Simulation summary

According to DFT (PBEsol), AlGa5N6 (P3m1, no. 156) has a lattice parameter a of 3.171 Å, a unit-cell edge length c of 15.47 Å, a theoretical density of 5.667 g/cm³ and an average nearest-neighbor distance of 1.931 Å.
According to MACE-MPA-0 (machine-learned potential), HfNb2C2Si (P3m1) (remark: without LO-TO splitting) has an ω_max(Γ) of 566 cm⁻¹.
At the PBE0@PBE level, a sheet of Pb3BiSb5Te12 shows an E_vac − E_CBM of 3.95 eV.
According to PBE+D3(BJ), Bi2Te2S (R-3m, no. 166) ((0001)-plane biaxial strain: +3.6%, cell clamped out of plane) (remark: without LO-TO splitting) has an ω_max(Γ) of 183 cm⁻¹.
According to DFT (PBE), TiSi2O6 (C2, no. 5) has an E_form of -2.88 eV/atom.
At the DFT (PBE) level, AgCaAs (P-62m, no. 189) ((0001)-plane biaxial strain: +1.6%, cell clamped out of plane) shows an average nearest-neighbor distance of 2.884 Å, a minimum first-shell coordination distance d_min of Ag of 2.806 Å and a distance from Ag to its farthest first-shell neighbor of 3.411 Å.
Experiment gives unstrained Si3N4 (c (cubic), Fd-3m) a band gap of 4.8 eV. At the DFT (PBE) level, β-silicon nitride (P6_3/m, no. 176) ([11-20], [1-100] shear strain component = +0.75%) shows a calculated Eg (direct) of 4.443 eV.
At the DFT (r2SCAN) level, MgNi2P (Pnma) shows an E_form of -0.58 eV/atom.
According to DFT (r2SCAN), AlGaNP (Pmm2, no. 25) has an E_form of -0.60 eV/atom.
According to CHGNet 0.3.0+D3(BJ) (machine-learned potential), hexagonal potassium antimonide (remark: without LO-TO splitting) has an ω_max(Γ) of 124 cm⁻¹.
At the DFT (PBE) level, PX-phase lead titanate ((110) in-plane biaxial strain of -2.25%) shows a strain energy of 8.069 meV atom⁻¹ and an average in-plane normal stress (+ tensile, − compressive) of -3.877 GPa.
According to DFT (PBEsol), 4H-silicon carbide (uniaxially strained by +1% along [11-20]) has a mean lateral strain ε_lat of -0.156 %.
Measurements on ZrAl2 (C14 Laves, MgZn2 type (hP12), P63/mmc) find a formation enthalpy of -168.9 kJ/mol (298 K, solution calorimetry in liquid Al). According to PET-OMAD-S (machine-learned potential), zirconium dialuminide (Fddd, no. 70) has an E_form of -0.28 eV/atom.
At the DFT (PBEsol) level, Na6CSe (Pmmm, no. 47) shows an average volume per atom of 28.0 Å³/atom.
According to rev-vdW-DF2, VMoSe4 (P-6m2) (on the lattice of TaMoSe4) has a DOS near EF (about ±0.2 eV) of 0.242 states/eV per atom, a DOS spin polarization near EF of -39.74 % and a maximum site-projected spin moment of 0.894 μB.
At the DFT (LDA) level, Cd2AsCl (P3m1, no. 156) (remark: without LO-TO splitting) shows an ω_max(Γ) of 229 cm⁻¹.